orthorhombic lanthanum tantalate / HSE / V/N: 13.7 Å³/atom; vs measured: volume = 13.63 Å³/atom (diffraction)
GeIBr in #156 / r2SCAN+rVV10 / V/N: 32.2 Å³/atom